Simulation summary

With B3LYP, we obtain for GaF3 (R-3c) (on the r2SCAN structure) a calculated band gap of 7.9 eV. In the lab, it shows a band gap of 9.8 eV.
With evGW0, we obtain for triclinic Tl₄Ta₂S₁₁ (P1̄, triclinic) (after r2SCAN+rVV10 structural relaxation) a calculated band gap of 2.6 eV.
With HSE06, we obtain for monoclinic Pb₂Nb₂O₃(SeO₃)₄ (C2/c, monoclinic) a calculated band gap of 4.0 eV. Experiment gives Pb2Nb2O3(SeO3)4 (monoclinic) a band gap of 3.15 eV.
Calculations on terbium iron garnet (Tb₃Fe₅O₁₂) with r2SCAN0 (remark: 4f levels left out) yield a calculated band gap of 4.5 eV.
With DD-r2SCANH with spin-orbit coupling, we obtain for YAG (Y₃Al₅O₁₂) (structure relaxed at the r²SCAN level) a calculated band gap of 7.8 eV. Measurements on Y3Al5O12 (Ia-3d) find an optical gap of 6.4 eV (garnet, single crystal).
Calculations on cubic CoP₃ (Im3̄, cubic) with revTPSS yield a calculated band gap of 0.0 eV. As measured, it has a band gap of 0.43 eV (skutterudite, 298 K).
With vdW-DF3-opt2, we obtain for trigonal SrGe₂ a calculated band gap of 0.0 eV.
With B3LYP, we obtain for half-Heusler LaPdBi a calculated band gap of 0.9 eV. In experiments on it, the band gap is 0.05 eV (polycrystal, thermal activation of resistivity above room temperature).
With HSE06, we obtain for BaV2O6·H2O (P212121) (on the r2SCAN structure) a calculated band gap of 4.7 eV.
With r2SCAN+D4, we obtain for tetragonal AuI (P4₂/ncm, tetragonal) a calculated band gap of 1.8 eV.
Calculations on Pb7Bi4Se13 (C2/m) (on the r2SCAN+rVV10 structure) with CAM-B3LYP yield a calculated band gap of 3.2 eV. In experiments on it, the band gap is 0.29 eV (monoclinic).
With r2SCANh, we obtain for K2Si2O5 (Cc) a calculated band gap of 6.0 eV.
With HSE06+D3, we obtain for K3NaSn3Se8 (P4/nbm) a calculated band gap of 2.4 eV. When K3NaSn3Se8 (tetragonal) is measured, the band gap is 2.2 eV.
Calculations on orthorhombic Ba₂SmInTe₅ (Cmc2₁, orthorhombic) with r2SCANh (remark: 4f levels left out) yield a calculated band gap of 1.5 eV.
With r2SCAN0, we obtain for monoclinic NaBa₂Cu₃S₅ (C2/m, monoclinic) (structure relaxed at the r²SCAN level) a calculated band gap of 2.4 eV.
With PBE+D3, we obtain for orthorhombic SrBi₂Nb₂O₉ a calculated band gap of 2.5 eV. In the lab, it shows a band gap of 3.43 eV (orthorhombic).
Calculations on orthorhombic Cs₂ZnGe₃Te₈ (P2₁2₁2₁, orthorhombic) with vdW-DF2 yield a calculated band gap of 0.3 eV. When it is measured, the band gap is 1.07 eV (orthorhombic).
With r2SCANh, we obtain for trigonal CaZn₂P₂ (P3̄m1, trigonal) a calculated band gap of 1.6 eV.
Calculations on chalcopyrite CuInS2 (I-42d) (on the r2SCAN structure) with PBEsol with ACBN0's U's yield a calculated band gap of 0.8 eV. As measured, it has a band gap of 1.56 eV (powder, optical transmission).
With HSE06, we obtain for orthorhombic Rb₂CuVS₄ (Fddd, orthorhombic) (after r2SCAN+rVV10 structural relaxation) a calculated band gap of 2.3 eV.
Calculations on hexagonal Fe₂Mo₃O₈ (P6₃mc, hexagonal) with B3LYP yield a calculated band gap of 2.3 eV. Experiment gives Fe2Mo3O8 (P63mc) a band gap of 1.08 eV (300 K, ellipsometry).
With PBEsol-1/2, we obtain for orthorhombic Sr₂Bi₂O₅ (Pnma, orthorhombic) (structure relaxed at the r²SCAN level) a calculated band gap of 3.5 eV.
With PBE+D3, we obtain for iseite (Mn₂Mo₃O₈) (remark: D3 may have made this false) a calculated band gap of 0.6 eV.
Calculations on cubic Li₂ZnGe (F4̄3m, cubic) with RPBE yield a calculated band gap of 0.0 eV.
Calculations on tetragonal TlS (I4/mcm) (on the r2SCAN+rVV10 structure) with GLLB-SC yield a calculated band gap of 1.0 eV. As measured, TlS (I4/mcm) has a band gap of 1.1 eV (single crystal).
Calculations on B2 CsBr (after r2SCAN+rVV10 structural relaxation) with mBJ yield a calculated band gap of 6.2 eV. In experiments on CsBr (Pm-3m), the band gap is 7.3 eV.
Calculations on orthorhombic BaHgS₂ (Pmc2₁, orthorhombic) with vdW-DF3-opt2 yield a calculated band gap of 1.1 eV.
Calculations on orthorhombic CuSCN (Pbca, orthorhombic) (structure relaxed at the r²SCAN level) with GLLB-SC yield a calculated band gap of 4.0 eV. In the lab, CuSCN (phase not stated) shows a band gap of 3.5 eV.
Calculations on spinel HgCr₂S₄ (structure relaxed at the r²SCAN level) with G₀W₀@r2SCAN yield a calculated band gap of 1.0 eV. Experimentally, it has an optical gap of 1.4 eV (optical absorption edge).
Calculations on rock-salt CaTe (Fm-3m) with revPBE yield a calculated band gap of 1.7 eV. When it is measured, the optical gap is 4.1 eV.
With HSE06, we obtain for orthorhombic perovskite LaGaO₃ a calculated band gap of 5.5 eV. Experimentally, it has a band gap of 4.4 eV.
Calculations on åkermanite (Ca₂MgSi₂O₇) with rev-vdW-DF2 yield a calculated band gap of 4.5 eV. As measured, Ca2MgSi2O7 (P-421m) has an optical gap of 7.0 eV (roughly, between 10 K and room temperature, from the excitation spectra of Eu²⁺).